Cs2Cd3Te4 in Pnma
functional: r²SCAN+rVV10
computed band gap: 2.14 eV
experimental value: Cs2Cd3Te4 (phase not stated): band gap = 2.5 eV

HgPtTe2Cl2 in P3121
functional: HSE
computed band gap: 0.95 eV

Bi2OF3 in Pn-3m
functional: r²SCAN+rVV10
computed band gap: 0.00 eV

Ca3MgAlCO2N in R3m
functional: an optimally tuned hybrid
computed band gap: 2.77 eV

KBiTiVO6 in Pma2
functional: HSE
computed band gap: 3.34 eV

ZrTiRu2Rh2Al2 in R-3m
functional: HSE
computed band gap: 0.00 eV

Cd2GaAsS2 in P3m1
functional: r²SCAN+rVV10
computed band gap: 1.05 eV

Zn4H2SeBr4 in Cmc21
functional: HSE
computed band gap: 4.31 eV

TlNbI3Br2Cl in Cc
functional: G0W0 with spin-orbit coupling
computed band gap: 1.49 eV

Cu2SiSe3 in Cc
functional: r²SCANh
computed band gap: 1.38 eV

CdSnGeAsP in P1
functional: HSE
remark: without spin-orbit coupling
computed band gap: 0.06 eV

BaPdF5 in C2/c
functional: HSE
computed band gap: 2.94 eV

Al2O3 in Cm
functional: HSE
computed band gap: 5.51 eV
experimental value: Al2O3 (α, R-3c): band gap = 8.7 eV (single crystal)

NiPt3Ge4Te4 in R3
functional: HSE
computed band gap: 0.00 eV

MgZnO2 in Cmmm
functional: G0W0 with spin-orbit coupling
computed band gap: 4.62 eV
experimental value: MgZnO2 (alloy, P63mc): band gap = 4.5 eV (film)

Ca3IrO6 in R-3
functional: r²SCAN
computed band gap: 1.04 eV

Ag2Be6GaAlO10 in Pm
functional: r²SCAN
computed band gap: 2.56 eV

W4Te2Se3S3 in R3m
functional: r²SCAN+rVV10
computed band gap: 1.09 eV

BiTeI in F-43m
functional: HSE06 with spin-orbit coupling
computed band gap: 1.16 eV
experimental value: BiTeI (trigonal polar layered, P3m1): band gap = 0.36 eV (optical spectroscopy)

orthorhombic DyAlO3
functional: HSE
remark: 4f levels left out
computed band gap: 7.45 eV

MgBeSi2As4 in I-42m
functional: HSE
computed band gap: 1.06 eV

MnFe in P4/mmm
functional: r²SCAN
computed band gap: 0.00 eV

CsVN2 in Immm
functional: HSE
computed band gap: 1.70 eV

MgAl4SiP6 in C222
functional: HSE
computed band gap: 2.19 eV

VCrAlGe in F-43m
functional: r²SCAN
computed band gap: 0.00 eV

NaCa2Ta2NbN6 in C2/m
functional: r²SCAN
computed band gap: 0.00 eV

CsGaTe2 in C2/c
functional: HSE
computed band gap: 2.28 eV

Sb4Te2Se in P-3m1
functional: HSE
remark: without spin-orbit coupling
computed band gap: 0.00 eV

ScNb3O6 in P63/mcm
functional: r²SCANh
computed band gap: 1.65 eV

Bi2Mg4O9 in P-3c1
functional: G0W0 with spin-orbit coupling
computed band gap: 3.36 eV

W4SiTe8 in F-43m
functional: HSE
computed band gap: 0.00 eV

Ga2Se5 in C2
functional: r²SCANh
computed band gap: 2.16 eV